Compound  Space group  Case  Theory  Remark  Result  experiment
rutile WO2  P42/mnm  -1.2% biaxial strain in the (001) plane  DFT (PBEsol)  -  strain normal to the (001) plane 0.834 %  -
MnCdSe₂  Pm, #6  (100) plane strained biaxially by +1%  DFT (PBEsol)  doubtful  hole mass (harmonic mean over directions) 0.383 m_e  -
YSc2Ga3N6  C2/m  -  PET-OMAD-S (machine-learned potential)  without LO-TO splitting  highest zone-center phonon 629 cm⁻¹  -
Au₃CsO₂  P-3m1, #164  -2.25% (10-10) biaxial strain, out-of-plane dimension fixed  DFT (PBE)  doubtful  electron effective mass 1.45 electron masses  -
In₄PAsSb₂  I-4, #82  (001) plane strained biaxially by +0.75%  DFT-LDA  -  strain normal to the (001) plane -0.854 %  -
Sc₂BN₃  P-3m1, #164  -  DFT (PBEsol)  -  density 4.281 g/cm³; mean distance to the nearest neighbour 2.068 Å; lattice constant a 2.995 Å; lattice constant c 7.125 Å; mean distance from the B site to its 6 nearest neighbours 1.967 Å  -
Na₆O₂ClI  P4/mmm, #123  -  DFT (PBE)  -  hole mass (harmonic mean over directions) 1.519 m_e  -
MgZrBi2  R-3m  +1% uniaxial strain along [0001]  r2SCAN meta-GGA  -  density of states within about 0.2 eV of the Fermi level 0.355 states/eV per atom; mean Fermi velocity 5.213 10⁵ m/s  -
InAl₅As₆  P31m, #157  -  optB88-vdW  -  theoretical band gap 1.58 eV  -
delta2-molybdenum mononitride  -  -  LAK  -  volume 10.3 Å³ per atom  MoN (P63mc): volume = 10.01 Å³/atom (diffraction)
InBN₂  P-6m2, #187  -  r2SCAN+rVV10  -  density 4.517 g/cm³; mean distance to the nearest neighbour 1.872 Å; lattice constant a 3.243 Å; mean distance from the In site to its 3 nearest neighbours 1.872 Å  -
lanthanum copper oxyselenide (LaCuOSe)  P4/nmm, #129  (110) plane strained biaxially by -1%  r2SCAN+D3(BJ)  -  theoretical smallest direct gap 1.826 eV  unstrained LaCuOSe (P4/nmm): band gap = 2.82 eV
CrSrGe₂O₇  Cmcm, #63  -  PBE+U  -  largest spin moment on one atom 2.120 μB  -
Pb₂Si₃C₃Sn₂  R3m, #160  constrained to the Ge₂Si₃C₃Sn₂ lattice  rev-vdW-DF2  -  mean distance to the nearest neighbour 2.131 Å; mean distance from the Pb site to its first shell of neighbours 2.794 Å  -
Al₂ScInO₆  P2₁/c, #14  -  DFT (PBEsol)  -  density 4.763 g/cm³; mean distance to the nearest neighbour 1.844 Å; lattice constant a 5.128 Å; lattice constant b 5.119 Å; lattice constant c 9.660 Å; β of the conventional cell 121.6 °  -
Ba2SnZrO6  P4/mmm  -  vdW-DF  -  theoretical smallest direct gap 3.606 eV  BaZr0.5Sn0.5O3 (alloy, Pm-3m): band gap = 4.2 eV (UV-vis diffuse reflectance at room temperature)